Calculated properties

compound; symmetry; system; observed; theory; remark; result
In3Ga3S2Se4; No. 8; isolated sheet, N = 2 layers; -; HSE06@PBE; doubtful; CBM depth below vacuum 4.04 eV
NaMgAs; P4/nmm; (001) surface, 14.2 Å film; -; LAK; -; CBM depth below vacuum 1.50 eV
InAlAsSb; No. 156; Sn on the In site (Sn_In), sublattice concentration 1/9; -; r²SCAN+rVV10; doubtful: it includes the strain energy of another functional's geometry; energy of substitution 1.04 eV
Zr-Mo compound ZrMo2; No. 141; -0.8% biaxial strain in the (001) plane; -; rev-vdW-DF2; -; density of states within about 0.4 eV of the Fermi energy 0.625 states/eV per atom
GeSi5N8; No. 6; neutral Si vacancy (V_Si) (site 2 of 5), 28-atom supercell, referenced to the pure elements; -; DFT-PBE; -; formation enthalpy 11.25 eV
TiNbO4 (titanium niobium oxide); No. 65; (100)-oriented surface, d_slab = 9.9 Å; -; DFT-PBEsol; -; γ_surf 0.95 J m-2
Mn-Fe-Ni compound Mn2FeNi; No. 123; (110)-oriented surface, d_slab = 8.0 Å; -; DFT-r2SCAN; -; "density of states within about 0.2 eV of the Fermi energy 0.694 states/eV per atom; electron spin polarization in an energy window around E_F -37.07 %; maximum spin magnetic moment on a single atom 3.797 μB"
Li16Ta2P8O; R-3; -; -; HSE06@PBE; -; calculated E_g 2.49 eV
half-Heusler ZrCoBi; -; -; -; DFT-HSE06; -; calculated min. direct gap 2.428 eV
TiZrGeSi3; No. 21; -; -; DFT-PBEsol; -; "density 5.300 g/cm³; average nearest-neighbor distance ⟨d_NN⟩ 2.610 Å; unit-cell edge length a 4.963 Å; cell length b 8.795 Å; lattice parameter c 8.497 Å; average distance from Zr to its 10 nearest neighbors 2.765 Å"
TiWRu2; P4/mmm; -; -; DFT-PBEsol; -; calculated E_g 0.00 eV
alpha-GeSe; Pnma; sheet, 3 layers; GeSe (Pnma): smallest direct gap 1.52 eV (nanostructure, 4 layers, diffuse reflectance); DFT (LDA); -; calculated min. direct gap 0.634 eV
Li2ClI; No. 166; neutral I vacancy (V_I), supercell of 28 atoms; -; DFT-HSE06; -; "calculated maximum bandgap in the neighbourhood of the Fermi energy 2.369 eV; calculated E_gap (HOMO-LUMO) 1.478 eV; total magnetization of the cell 1 μB; maximum spin magnetic moment on a single atom 0.018 μB"
AuSn2Sb2 (gold tin antimonide); No. 41; -; -; DFT-PBEsol; without LO-TO splitting; maximum zone-center phonon frequency (no LO-TO splitting) 126 cm⁻¹
HfZrTi2O8; I-4m2; -; -; DFT-PBE; -; V/N 12.4 A^3/atom
InGaAl2P4 (indium gallium aluminum phosphide); No. 8; (010)-oriented surface, d_slab = 9.9 Å; -; PBE+D3(BJ); doubtful: it includes the strain energy of another functional's geometry; γ_surf 0.99 J m-2
Mg4SSeTe2; No. 38; N on the S site (N_S), sublattice concentration 1/4; -; DFT-PBE; doubtful: it includes the strain energy of another functional's geometry; energy of substitution 3.34 eV
WTiO4 (tungsten titanium oxide); No. 14; (001)-oriented surface, d_slab = 5.0 Å; -; PET-MAD-S 1.6 (machine-learned potential); -; γ_surf 1.23 J m-2
TiSSe; -; isolated sheet; -; DFT-PBEsol; -; "unit-cell edge length a 3.414 Å; separation of the outermost nuclei along the surface normal 2.969 Å"
WMoGeSi3; No. 99; neutral Si vacancy (V_Si) (next to 1 Ge, 4 Mo, 4 Si and 1 W), supercell of 24 atoms; -; DFT-PBEsol; -; density of states within about 0.4 eV of the Fermi energy 0.359 states/eV per atom
ilmenite-type ZnSnO3; No. 148; -; -; AM05; -; V/N 11.6 A^3/atom
TiMoN2 (titanium molybdenum nitride); No. 174; Nb on the Mo site (Nb_Mo) (site 1 of 3), with 16.7% niobium; -; SCAN; -; density of states within about 0.4 eV of the Fermi energy 0.161 states/eV per atom
spinel MgRh2O4; No. 227; -; -; DFT-HSE06; -; "calculated maximum bandgap in the neighbourhood of the Fermi energy 3.072 eV; calculated E_gap (HOMO-LUMO) 3.072 eV"
BiSbS3; P21/m; sheet, 3 layers; -; DFT (LDA); -; CBM depth below vacuum 5.51 eV